First-principles data

Within DFT-r2SCAN, B3Ni5 (space group P4/ncc) is found to have an E_f of -0.25 eV per atom.

ErGaMn (space group Pnma) was studied in DFT-r2SCAN, where its E_f equals -0.51 eV per atom.

Al3C2 (space group P-3m1) was studied in DFT-r2SCAN, where its E_f equals -0.17 eV per atom.

AuMoN (space group P4mm) was studied in DFT-r2SCAN, where its E_f equals -0.26 eV per atom.

Fe6NiRh4Ga (space group P2/m) was studied in DFT-r2SCAN, where its E_f equals -0.25 eV per atom.

Within r2SCAN+U, Bi4Fe2O9 (space group Pc) is found to have an E_f of -1.42 eV per atom.

Within DFT-HSE06, FeKO2 (space group R3) is found to have an E_f of -1.71 eV per atom. In the lab, FeKO2 (Pbca) shows a formation enthalpy of -691 kJ/mol, or -1.79 eV/atom (298 K, thermochemical tables).

Within r2SCAN+U, Ni2O5Zn2 (space group Cm) is found to have an E_f of -1.27 eV per atom.

Within DFT-r2SCAN, C4FeSc3 (space group Immm) is found to have an E_f of -0.50 eV per atom.

Mo2N5Y (space group C2/c) was studied in r2SCAN+rVV10, where its E_f equals -1.00 eV per atom.

vacancy-ordered double perovskite Br6Cs2Sn was studied in r2SCAN+rVV10, where its E_f equals -1.46 eV per atom.

Within DFT-r2SCAN, B2Ru5 (space group P-6m2) is found to have an E_f of -0.17 eV per atom.

AlInSe3 (space group P61) was studied in r2SCAN+rVV10, where its E_f equals -0.85 eV per atom.

AuCd2Rh3Y2 (space group P-4m2) was studied in r2SCAN+rVV10, where its E_f equals -0.60 eV per atom.

IrO7V2 (space group C2/c) was studied in r2SCAN+rVV10, where its E_f equals -2.03 eV per atom.

Within DFT-r2SCAN, STi (space group P-6m2) is found to have an E_f of -1.65 eV per atom. Measurements on STi (P63/mmc) find a formation enthalpy of -282.1 kJ/mol (298.15 K).

Within DFT-PBEsol, CMn2Ti3V (space group Fd-3m) is found to have an E_f of -0.39 eV per atom.

Within DFT-r2SCAN, Ag2Cr5V3 (space group P4mm) is found to have an E_f of 0.11 eV per atom.

ClF2Na (space group R-3m) was studied in DFT-r2SCAN, where its E_f equals -1.74 eV per atom.

Within rev-vdW-DF2, Ga2SSb2 (space group P-6m2) is found to have an E_f of -0.05 eV per atom.

Within r2SCAN+rVV10, Cl6HgRe (space group P-31c) is found to have an E_f of -0.89 eV per atom.

Within DFT-r2SCAN, Mn3Nb2Te (space group C2) is found to have an E_f of -0.03 eV per atom.

AuCuNiSe (space group Immm) was studied in r2SCAN+rVV10, where its E_f equals -0.11 eV per atom.

Within DFT-r2SCAN, H6SrTi2 (space group R-3m) is found to have an E_f of -0.52 eV per atom.

Within DFT-r2SCAN, Mo5N8Ni3 (space group P63/mmc) is found to have an E_f of -0.32 eV per atom.

Within DFT-r2SCAN, AlSc2Ti (space group Cmcm) is found to have an E_f of -0.26 eV per atom.

Al2FeGe (space group P21/c) was studied in DFT-r2SCAN, where its E_f equals -0.06 eV per atom.

Within r2SCAN+rVV10, Zn2In2Se5 (space group C2) is found to have an E_f of -0.74 eV per atom.

Within r2SCAN+rVV10, As3Cr3Sc (space group C2/m) is found to have an E_f of -0.63 eV per atom.

Cu5O4Ru (space group C2/m) was studied in DFT-r2SCAN, where its E_f equals -0.57 eV per atom.

Within DFT-r2SCAN, NaNi4O8 (space group Cmcm) is found to have an E_f of -1.11 eV per atom.

Within r2SCAN+U, CaNiO4Sc (space group C2/c) is found to have an E_f of -2.53 eV per atom.